B2 AlRu; SCAN; mean atomic volume: 13.1 A^3/atom [observed: volume = 13.39 Å³/atom (diffraction)]
niobium molybdenum nitride Nb<sub>3</sub>Mo<sub>2</sub>N<sub>5</sub> (#12); PET-OMat-S (machine-learned potential); mean atomic volume: 10.7 A^3/atom
indium gallium antimonide In<sub>2</sub>GaSb<sub>3</sub> (#44), -3% strain applied along the [010] axis; r²SCAN; mean atomic volume: 32.5 A^3/atom
CdHgSe2 (P4/mmm), started as P4/mmm; PBEsol; mean atomic volume: 22.6 A^3/atom
zinc tin oxide ZnSnO<sub>3</sub> (#12); r²SCAN; mean atomic volume: 12.2 A^3/atom
InBBi<sub>2</sub> (#160); LDA; mean atomic volume: 25.9 A^3/atom
Ni3SnPbS2 (R-3m), +1% biaxial strain in the (0001) plane; PBE; mean atomic volume: 17.8 A^3/atom
potassium lithium selenide KLiSe (#129), +1.6% strain applied along the [100] axis; r2SCAN+D3(BJ); mean atomic volume: 23.8 A^3/atom [observed: unstrained KLiSe (P4/nmm): volume = 24.62 Å³/atom (diffraction)]
MgSn2CoO4 (Pm); PBEsol; mean atomic volume: 14.0 A^3/atom
monoclinic BaBiO<sub>3</sub> (#12), -0.5% strain applied along the [010] axis; PET-OMAD-S (machine-learned potential); mean atomic volume: 16.4 A^3/atom [observed: unstrained BaBiO3 (C2/m): volume = 16.35 Å³/atom (diffraction)]
Mg<sub>4</sub>CBr<sub>4</sub> (#139); PBE; mean atomic volume: 20.3 A^3/atom
hafnium zirconium titanium selenide HfZr<sub>2</sub>TiSe<sub>8</sub> (#115); r²SCAN; mean atomic volume: 23.4 A^3/atom
Pd (Fm-3m); PBE; mean atomic volume: 15.3 A^3/atom [observed: volume = 14.71 Å³/atom (diffraction)]
HfZrSSe<sub>3</sub> (#156), +0.75% (0001) biaxial strain; PBE+D3(BJ); mean atomic volume: 23.9 A^3/atom
Ta-Re compound TaRe (#65); r²SCAN; mean atomic volume: 16.1 A^3/atom
AgCu3Ni2Sn2 (Pmm2), +0.75% uniaxial strain along [100]; r²SCAN; mean atomic volume: 14.3 A^3/atom